Simulation summary

MnFeNi6 (P4/mmm) (+1.6% biaxial strain in the (001) plane, other dimensions held) was studied in MEAM (force field), where its strain energy per atom equals 6.735 meV/atom and its average in-plane stress (tensile positive) equals 5.752 GPa.
SnGeSi2O8 (C2) was studied in r2SCAN meta-GGA, where its V/N equals 15 Å3/atom.
ordered Ge₁.₅Si₁.₅N₄ (R3) was studied in GGA-PBEsol, where its V/N equals 11 Å3/atom.
γ-MoC (P-6m2) was studied in GGA-PBEsol, where its bulk resistivity × MFP, directional mean equals 16.14 10⁻¹⁶ Ω m², its product of resistivity and electron mean free path in the ab plane equals 15.20 10⁻¹⁶ Ω m², its ρ0 × λ (∥ c) equals 18.41 10⁻¹⁶ Ω m², its Poisson's ratio (Voigt–Reuss–Hill average) equals 0.218, its polycrystalline longitudinal sound velocity equals 9.027 km/s and its S-wave velocity of the polycrystalline material equals 5.418 km/s. When MoC (phase not stated) is measured, the Poisson's ratio is 0.2038 (298 K, sample density 7.60 g/cm3, not fully dense).
Within r2SCAN meta-GGA, an atomically thin sheet of ordered Hf₀.₅Ti₀.₅Se₂ (remark: doubtful: the gap is so narrow that the bands may be crossed or inverted) is found to have a calculated minimum direct band gap of 0.032 eV.
Within PBE+U, GdZnGe (P6₃/mmc) is found to have a V/N of 21 Å3/atom.
Within GGA-PBEsol, Ca₃Au₃SbPAs (P6̄) is found to have a theoretical density of 8.280 g/cm^3, a mean nearest-neighbour distance of 2.734 Å, a lattice constant a of 7.120 Å, a lattice constant c of 4.289 Å and a mean distance between the gold site and the 12 closest atoms of 3.096 Å.
ordered PdGe₀.₂₅Si₀.₇₅ (Pm) was studied in PET-OMat-S (machine-learned potential), where its formation energy from the elements equals -0.5 eV/atom.
α-Ti (P63/mmc) (+1.5% biaxial strain in the (0001) plane) was studied in GGA-PBE, where its V/N equals 18 Å3/atom. Experiment gives unstrained Ti (P63/mmc) a volume of 17.66 Å³/atom (diffraction).
Within r²SCAN+SOC, ZrO2 (P42/nmc) (+1.5% biaxial strain in the (001) plane) is found to have a strain energy per atom of 8.922 meV/atom and an average in-plane stress (tensile positive) of 8.260 GPa.
Within r2SCAN meta-GGA, Ru₃RhAl₄ (Im3̄m) is found to have a V/N of 13 Å3/atom.
Within DFT-LDA, GaSb-I (under uniaxial strain of +2% in the [110] direction) is found to have a V/N of 28 Å3/atom.